r2SCAN run on Al1 F4 Rb1 (Amm2, No. 38) finished: volume = 14.8 Å³ per atom [expt.: Al1 F4 Rb1 (P4/mbm): volume = 13.74 Å³/atom (diffraction)]
r2SCAN run on Cs2SrO2 (Ibam) finished: density = 4.75 g/cm³, energy above competing phases = 95 meV/atom, cohesive energy = 3.53 eV/atom
r2SCAN run on Ag1 Te1 Tl1 (P4/nmm, No. 129) (remark: without LO-TO splitting) finished: highest zone-center phonon frequency = 107 cm⁻¹
PBE, for the best-conducting or the mean polarisation run on Ca1 Sn2 Y2 (P4/mbm, No. 127), wavelength: 300, thickness: 10 finished: energy of the lowest plasmon for the best-conducting or the mean polarisation = 12.50 eV